Simulation summary

Task: estimate the PBE result for Sr2PH (P4/mmm).
Answer: calculated bandgap energy 0.0 eV

Task: estimate the PBEsol result for LiAg$_2$Sn (P4/mmm, tetragonal).
Answer: N(E) within ~0.4 eV of E$_F$ 0.306 states/eV per atom and total-energy difference E − E(ordered Fm$\bar{3}$m) 38.22 meV per atom

Q: What does SevenNet-l3i5 (machine-learned potential) give for TlBiOSe (P4/mmm, tetragonal)?
A: The lowest optical phonon frequency at Γ (imaginary shown as negative) is -356.9 1/cm.

Task: estimate the PET-MAD-S 1.6 (machine-learned potential) result for Mg$_4$Se$_3$Te (Cm, monoclinic) ((001) in-plane biaxial strain of +1.5%).
Answer: strain energy per atom 2.347 meV per atom and direction-averaged in-plane stress σ$_{ip}$ (positive for tension) 0.886 GPa

Task: estimate the HSE06@PBE result for Mo$_2$S$_3$Se (Pmn2$_1$, orthorhombic) ((010) plane strained biaxially by +3%, remaining dimensions unchanged).
Answer: calculated E$_g$ (direct) 1.426 eV

Q: What does PBEsol give for K$_3$Li$_3$PAs (R3m, rhombohedral) ((0001) in-plane biaxial strain of -0.8%)?
A: The strain energy per atom is 0.550 meV per atom and the direction-averaged in-plane stress σ$_{ip}$ (positive for tension) is -0.275 GPa.

Q: What does r²SCAN give for RuNiSi$_4$ (R$\bar{3}$m, rhombohedral) (remark: doubtful: it includes the strain energy of another functional's geometry)?
A: The formation energy per atom is -0.3 eV/atom.

Q: What does PBEsol give for NaGdSSe (R3m) (-3% biaxial strain in the (0001) plane)?
A: The a is 3.933 angstrom, the lattice parameter c is 20.68 angstrom, the volumetric mass density is 5.239 g/cc, the mean nearest-neighbor separation is 2.797 angstrom, the minimum first-shell distance around Na is 2.897 angstrom and the longest center-to-vertex distance in the Na coordination polyhedron is 2.950 angstrom.

Q: What does MACE-MPA-0 (machine-learned potential) give for PbCuH$_4$ (P4/mmm, tetragonal) (remark: doubtful: it relaxed to a cell whose proportions differ from the given one's by over 8%)?
A: The mean atomic volume is 12 Å^3/atom.

Task: estimate the PBEsol result for λ-WFe$_2$ (in the TiFe$_2$ lattice) (remark: doubtful).
Answer: mean nearest-neighbor separation 2.422 angstrom and ⟨d⟩ from the W site to its 16 NNs 2.752 angstrom

Task: estimate the GW (G0W0 from PBE) result for cubic BaSnO$_3$ (Pm$\bar{3}$m, cubic).
Answer: calculated E$_g$ (direct) 1.860 eV
Measurements on it find a smallest direct gap of 3.1 eV (cubic perovskite, single crystal, optical transmission).

Q: What does PBE give for Li$_2$SrTa$_2$S$_7$ (I4/mmm, tetragonal) (remark: without LO-TO splitting)?
A: The maximum zone-center phonon frequency (no LO-TO splitting) is 388 1/cm.

Task: estimate the r²SCAN result for Li8Se3O (Pm-3m) (on the lattice of Li8S3O).
Answer: hole effective mass (harmonic mean over directions) 0.803 m_0

Task: estimate the vdW-DF result for FePtSb (P-62m) (at 4 GPa).
Answer: N(E) within ~0.2 eV of E$_F$ 1.110 states/eV per atom, spin polarisation of the electronic states near the Fermi level -57.94 % and maximum atom-resolved spin moment 2.613 μ_B

Task: estimate the PBEsol result for an isolated sheet of TiVO$_4$ (-1.5% in-plane uniaxial strain perpendicular to the shortest lattice vector).
Answer: transverse in-plane strain ε$_{trans}$ 0.435 %

Task: estimate the PET-OMAD-S (machine-learned potential) result for HgZnS2 (P3m1).
Answer: compression modulus 65 GPa